Simulation summary

r²SCAN predicts that FeSi-type PtAl has an a-axis lattice constant of 4.878 Å, a density of 12.71 g/cm^3, an average nearest-neighbor distance of 2.603 Å, a min. Al–1NN distance of 2.603 Å and a maximum first-shell bond length around aluminum of 2.625 Å. In experiments on it, a = 4.863 Å (FeSi type, powder XRD with LaB6 standard) and the density is 12.8 g/cm³ (X-ray).

r²SCAN predicts that SnGe (Pmna, orthorhombic) has an a-axis lattice constant of 4.315 Å, a b of 8.719 Å, a c of 6.102 Å, a density of 5.536 g/cm^3, an average nearest-neighbor distance of 2.570 Å and an average distance between Sn and its 4 nearest neighbours of 2.760 Å.